r²SCAN gives Cd6SeTe5 [P3m1] a cell parameter a of 4.586 Å, a lattice parameter c of 22.52 Å, a mass density of 5.634 g/cm3 and an avg. NN distance r$_{NN}$ of 2.791 Å.
In experiments on YTaO4 (M' monoclinic, P2/c), the density is 7.55 g/cm³ (lightly doped phosphor). In experiments on YTaO4 (P2/c), a = 5.109, c = 5.296 Å (powder, synchrotron X-ray diffraction, on the paper's own axes). r²SCAN predicts that M'-type YTaO$_{4}$ ((100) biaxial strain, ε = -1%) has a cell parameter a of 5.148 Å, a b-axis lattice constant of 5.405 Å, a lattice parameter c of 5.252 Å, a mass density of 7.634 g/cm3, an avg. NN distance r$_{NN}$ of 1.971 Å and a shortest bond length from Y to its first coordination sphere of 2.281 Å.
HSE06 predicts that ordered BaSe$_{0.5}$Te$_{0.5}$ [P4/mmm] has a cell parameter a of 4.847 Å, a lattice parameter c of 6.858 Å, a mass density of 4.959 g/cm3, an avg. NN distance r$_{NN}$ of 3.427 Å and an average distance d$_{avg}$ from Te to the 6 nearest atoms of 3.428 Å.
As measured, GeN2 (Pa-3) at ambient pressure has a = 4.67 Å. r²SCAN gives pyrite-type GeN$_{2}$ [Pa-3] (P = 20 GPa) a cell parameter a of 4.581 Å, a mass density of 6.952 g/cm3, an avg. NN distance r$_{NN}$ of 1.614 Å, a shortest bond length from Ge to its first coordination sphere of 1.965 Å, a largest Ge–ligand distance in the first coordination shell of 1.965 Å and a volumetric strain of -6.086 %.
In the lab, unstrained InSe (gamma polytype, rhombohedral, R3m) shows a = 4.002, c = 24.961 Å (X-ray diffraction). In the lab, unstrained InSe (rhombohedral, R3m) shows a density of 5.59 g/cm³. r²SCAN+D3(BJ) predicts that 3R-InSe (+1.5% uniaxial deformation along [1-100]) has a cell parameter a of 4.064 Å, a lattice parameter c of 25.20 Å, a mass density of 5.407 g/cm3, an avg. NN distance r$_{NN}$ of 2.647 Å, a shortest bond length from In to its first coordination sphere of 2.647 Å and a largest In–ligand distance in the first coordination shell of 2.788 Å.
r²SCAN+D3(BJ) gives ZrSe [P4/nmm] a cell parameter a of 3.638 Å, a lattice parameter c of 6.109 Å, a mass density of 6.991 g/cm3, an avg. NN distance r$_{NN}$ of 2.731 Å and an average distance d$_{avg}$ from Se to the 5 nearest atoms of 2.761 Å.
When unstrained HfSe2 (P-3m1) is measured, the density is 7.46 g/cm³. When unstrained HfSe2 (octahedral coordination, P-3m1) is measured, a = 3.748, c = 6.159 Å. HSE06+D3 gives CdI2-type HfSe$_{2}$ (-1.6% uniaxial deformation along [1-100]) a cell parameter a of 3.695 Å, a lattice parameter c of 6.348 Å, a mass density of 7.372 g/cm3, an avg. NN distance r$_{NN}$ of 2.646 Å, a shortest bond length from Se to its first coordination sphere of 2.646 Å and a largest Se–ligand distance in the first coordination shell of 2.659 Å.
r²SCAN predicts that Mg$_{3}$Zn$_{4}$O$_{7}$ [R3m] has a cell parameter a of 3.225 Å, a lattice parameter c of 55.09 Å, a mass density of 4.481 g/cm3 and an avg. NN distance r$_{NN}$ of 1.969 Å.
HSE06 gives AlB$_{2}$P$_{3}$ [P3m1] (+1.5% uniaxial deformation along [0001]) a cell parameter a of 3.385 Å, a lattice parameter c of 8.722 Å, a mass density of 2.715 g/cm3, an avg. NN distance r$_{NN}$ of 2.037 Å, a shortest bond length from Al to its first coordination sphere of 2.234 Å and a largest Al–ligand distance in the first coordination shell of 2.408 Å.
r²SCAN gives VIr$_{3}$ [P6$_{3}$/mmc] a cell parameter a of 5.425 Å, a lattice parameter c of 4.324 Å, a mass density of 18.91 g/cm3, an avg. NN distance r$_{NN}$ of 2.665 Å and a d$_{min}$(Ir–any atom) of 2.665 Å.
Measurements on Cu3VTe4 (P-43m) find a = 5.859 Å (powder). r²SCAN gives sulvanite-type Cu$_{3}$VTe$_{4}$ a cell parameter a of 5.907 Å, a mass density of 6.059 g/cm3 and an avg. NN distance r$_{NN}$ of 2.559 Å.
r²SCAN predicts that GaAl$_{3}$N$_{3}$As [Pm] (+0.8% uniaxial deformation along [100]) has a cell parameter a of 5.412 Å, a b-axis lattice constant of 3.318 Å, a lattice parameter c of 5.879 Å, a mass density of 4.209 g/cm3, an avg. NN distance r$_{NN}$ of 1.967 Å and a shortest bond length from N to its first coordination sphere of 1.861 Å.
r²SCAN predicts that La$_{2}$AgIn$_{3}$ [P3m1] (P = 4.5 GPa) has a cell parameter a of 4.839 Å, a lattice parameter c of 7.693 Å, a mass density of 7.771 g/cm3, an avg. NN distance r$_{NN}$ of 2.981 Å, a shortest bond length from In to its first coordination sphere of 2.833 Å and a largest In–ligand distance in the first coordination shell of 3.704 Å.
Measurements on ZrAgCu4 (F-43m) find a = 6.96 Å (polycrystal, X-ray powder diffraction). r²SCAN gives ZrAgCu$_{4}$ [F-43m] a cell parameter a of 6.935 Å, a mass density of 9.028 g/cm3 and an avg. NN distance r$_{NN}$ of 2.586 Å.
As measured, GeO2 (P41212) has a = 4.99, c = 7.06 Å (α-cristobalite type). As measured, GeO2 (phase not stated) has a density of 4.28 g/cm³. r²SCAN predicts that α-cristobalite GeO2 [P41212] has a cell parameter a of 4.983 Å, a lattice parameter c of 7.114 Å, a mass density of 3.935 g/cm3, an avg. NN distance r$_{NN}$ of 1.744 Å, a shortest bond length from O to its first coordination sphere of 1.744 Å and a largest O–ligand distance in the first coordination shell of 1.746 Å.
r²SCAN gives GaAl2P3 [P3m1] a cell parameter a of 3.865 Å, a lattice parameter c of 9.463 Å, a mass density of 2.938 g/cm3, an avg. NN distance r$_{NN}$ of 2.365 Å, a shortest bond length from Al to its first coordination sphere of 2.365 Å and a largest Al–ligand distance in the first coordination shell of 2.371 Å.
r²SCAN gives Al$_{6}$PAs$_{5}$ [C222] ((001) biaxial strain, ε = -1.5%) a cell parameter a of 5.557 Å, a b-axis lattice constant of 16.67 Å, a lattice parameter c of 5.721 Å, a mass density of 3.556 g/cm3, an avg. NN distance r$_{NN}$ of 2.414 Å and a shortest bond length from Al to its first coordination sphere of 2.378 Å.
r²SCAN gives MgAg$_{2}$SnSe$_{4}$ [P-42m] a cell parameter a of 5.933 Å, a lattice parameter c of 6.224 Å, a mass density of 5.113 g/cm3, an avg. NN distance r$_{NN}$ of 2.589 Å, a shortest bond length from Ag to its first coordination sphere of 2.647 Å and a largest Ag–ligand distance in the first coordination shell of 2.647 Å.
r²SCAN+D3(BJ) gives AlSe [R3m] a cell parameter a of 3.739 Å, a lattice parameter c of 24.63 Å, a mass density of 3.540 g/cm3, an avg. NN distance r$_{NN}$ of 2.442 Å and a d$_{min}$(Al–any atom) of 2.442 Å.
r²SCAN gives AgZn$_{2}$Al$_{3}$ [P2/m] a cell parameter a of 3.994 Å, a b-axis lattice constant of 3.967 Å, a lattice parameter c of 6.286 Å, a mass density of 5.593 g/cm3, an avg. NN distance r$_{NN}$ of 2.782 Å and an average distance d$_{avg}$ from Ag to the 12 nearest atoms of 2.828 Å.
Experiment gives Ti2AlN (P63/mmc) a = 2.987 Å (powder, X-ray diffraction) and a density of 4.29 g/cm³ (hexagonal H phase, calculated from lattice parameters). r²SCAN predicts that H-phase Ti$_{2}$AlN has a cell parameter a of 2.977 Å, a lattice parameter c of 13.62 Å, a mass density of 4.344 g/cm3 and an avg. NN distance r$_{NN}$ of 2.263 Å.
Experiment gives CdAs2 (I4122) a = 7.95, c = 4.67 Å (powder, X-ray diffraction) and a density of 5.8 g/cm³ (tetragonal). r²SCAN predicts that CdAs$_{2}$ [I4$_{1}$22] has a cell parameter a of 8.051 Å, a lattice parameter c of 4.712 Å, a mass density of 5.704 g/cm3, an avg. NN distance r$_{NN}$ of 2.537 Å and an average distance d$_{avg}$ from As to the 4 nearest atoms of 2.584 Å.
r²SCAN gives Ta3Nb5Au2 [Amm2] (at 8 GPa) a cell parameter a of 3.415 Å, a b-axis lattice constant of 4.370 Å, a lattice parameter c of 22.93 Å, a mass density of 13.60 g/cm3, an avg. NN distance r$_{NN}$ of 2.773 Å and a shortest bond length from Nb to its first coordination sphere of 2.773 Å.
r²SCAN predicts that AlBN$_{2}$ [Pmn2$_{1}$] ((001) biaxial strain, ε = -1%) has a cell parameter a of 2.802 Å, a b-axis lattice constant of 4.966 Å, a lattice parameter c of 4.547 Å, a mass density of 3.454 g/cm3, an avg. NN distance r$_{NN}$ of 1.631 Å and a shortest bond length from N to its first coordination sphere of 1.535 Å.